TaN (P-6m2), WC-type, (10-11)[-12-10] shear, other stress components relaxed by r²SCAN -> change in volume when sheared to 21% strain 3.4 %
CuAl (C2/m), Ru_{Cu}, Wyckoff position 2a of Cu, monoclinic cell with β = 125° by r²SCAN -> relaxation volume V_rel calculated with a supercell of 240 lattice sites 4.3 Å³, separation between the defect atom and its nearest Al neighbour 2.47 Å, Bader charge on the Ru point-defect atom -3.02 e
the reaction Ta(C2H5)Cl4* → Ta(C2H4)Cl4* + H* on Al-terminated Al3Ta(110) by RPBE//rev-vdW-DF2 (remark: the barrier may be too low, as DFT didn't follow the whole path) -> ETS − EIS, with the adsorbed reactant as initial state 0.81 eV
lone Ni atom on a substrate-free pristine 1T-SnS2 single layer, TS for passing through the sheet by r2SCAN+rVV10 -> magnitude of z relative to the sheet midplane 0.27 Å, q_Bader(Ni) 0.08 e, Hirshfeld spin moment of Ni 0.00 μB, net spin moment 0 μB, r_min(Ni–S) 2.03 Å, r_min(Ni–Sn) 2.36 Å
Ru self-diffusion along the coincidence interface of Ru(0001) with TiN(001), surface cell ratio 16:11, misorientation 4.3°, ε1 = 3.1% and ε2 = -0.2% in TiN by GGA-PBEsol (remark: the same calculation in r2SCAN missed its lab check; an idealized interface) -> activation energy for diffusion along [2-1-10] (including any defect formation energy) 2.64 eV, activation energy for diffusion along [01-10] (including any defect formation energy) 2.64 eV, activation energy difference relative to bulk diffusion, along the easiest direction -2.92 eV
τ-Co23B6 by rev-vdW-DF2 (remark: a lower electronic state may exist) -> atomic volume 10 Å³/atom [lab value: volume 9.87 Å³/atom (diffraction)]
rutile TiO2/SnO2 (001) superlattice, alternating 2 and 1 cation layers, stress-free, space group P21/c by DFT-LDA (remark: not checked against measurements; the rutile cell can't hold a distortion that may lower it; its symmetry isn't settled) -> calculated Eg 1.5 eV
polar orthorhombic (Pca21) HfO2 with 12.5% Ce on the cation sites, the dopants clustered on neighbouring sites, 0 GPa, relaxed Hf28Ce4O64 supercell, single domain, 1-axis on the long axis, 3-axis on the polarization vector as defined from cubic fluorite by DFT-LDA (remark: not checked against measurements) -> elastic tensor component C11 395 GPa, elastic tensor component C22 405 GPa, elastic tensor component C33 392 GPa, elastic tensor component C23 146 GPa, elastic tensor component C13 139 GPa, elastic tensor component C12 166 GPa
PdSi (Pnma), 0.2 at.% Pd-rich by PBEsol + transition-state theory with r2SCAN vibrations (remark: the same calculation in r2SCAN missed its lab check on diffusion in compounds; a lower path may exist) -> Ea of the net-transport (non-tracer) diffusivity of Pd along b at 300 °C 0.92 eV, log10 of the mass-transport (non-tracer) diffusion coefficient of Pd along the b axis in cm²/s at 100 °C -18.4, log10 of the mass-transport (non-tracer) diffusion coefficient of Pd along the b axis in cm²/s at 300 °C -14.0, log10 of the mass-transport (non-tracer) diffusion coefficient of Pd along the b axis in cm²/s at 400 °C -12.8
4-atom Cu cluster on a free-standing MoS2 monolayer with 1/16 of the top-layer S atoms removed, no chemical reaction with the support by HSE06+D3(BJ)//r2SCAN+rVV10 (remark: the same calculation in r2SCAN+rVV10 missed its lab check; the flat form isn't level) -> energy of the heaped or upright form less the flat-lying form -0.52 eV
ScCl2Br → ScCl2 + Br (gas phase) by ωB97M-V//ωB97X-D3(BJ) (remark: not checked against measurements; unsure, as CCSD(T) disagrees) -> bond dissociation energy (BDE) at 0 K 4.34 eV
SiO2(101) (α-cristobalite, 4.9 single silanols/nm²), band of the bend of OH bonded to Hf and Si (one mode per cell) at the reacting site before the step O-HfCl3* + H2O → O-HfCl2(OH)* + HCl (earlier: HfCl4 binds at O-H and loses Cl as HCl), A_cell = 1.6 nm² by GGA-PBEsol (remark: not checked against measurements) -> out-of-plane IR intensity per cell 110 km/mol